| compound | symmetry | system | method | result | expt. |
|---|---|---|---|---|---|
| tetragonal Fe2AsI | P4mm | Sn_{As}, 12.5% Sn doping | rev-vdW-DF2 | a 3.586 Å; lattice constant c 6.201 Å; mean dopant-site bond length (CN = 4) 2.635 Å; relative change in mean atomic volume 0.966 % | - |
| cubic strontium iodide | Fm-3m | - | DFT-PBE | a 8.047 Å | - |
| TaNb2BiO10 | Amm2 | Mo substituting for Nb (site 1 of 2), 1 in 4 | DFT-PBE | a 7.228 Å; lattice parameter b 7.359 Å; lattice constant c 9.611 Å; mean dopant-site bond length (CN = 5) 1.864 Å; relative change in mean atomic volume 0.818 % | - |
| orthorhombic TiTaGe2 | Amm2 | - | DFT (LDA) | a 8.325 Å; lattice parameter b 3.018 Å; lattice constant c 5.009 Å; ρ_calc 9.873 g cm⁻³; average nearest-neighbour interatomic distance 2.676 Å; shortest nearest-neighbor distance 2.662 Å | - |
| trigonal titanium aluminide | P-3m1 | - | DFT-PBE | a 2.955 Å; lattice constant c 8.936 Å | - |
| orthorhombic NbPt2Si3 | Pmc21 | As_{Si} (next to 1 Nb, 5 Pt and 2 Si), 1-in-12 replacement | DFT-PBEsol | a 3.580 Å; lattice parameter b 9.268 Å; lattice constant c 5.497 Å; mean dopant-site bond length (CN = 8) 2.658 Å; relative change in mean atomic volume 0.781 % | - |
| trigonal HfSTe | P3m1 | - | PBE+D3(BJ) | a 3.734 Å; lattice constant c 24.95 Å | - |
| rhombohedral dicalcium nitride | R-3m | - | DFT-PBE | a 3.609 Å; lattice constant c 19.25 Å; ρ_calc 2.160 g cm⁻³; average nearest-neighbour interatomic distance 2.432 Å; shortest nearest-neighbor distance 2.432 Å | a = 3.624, c = 19.1 Å (powder diffraction) |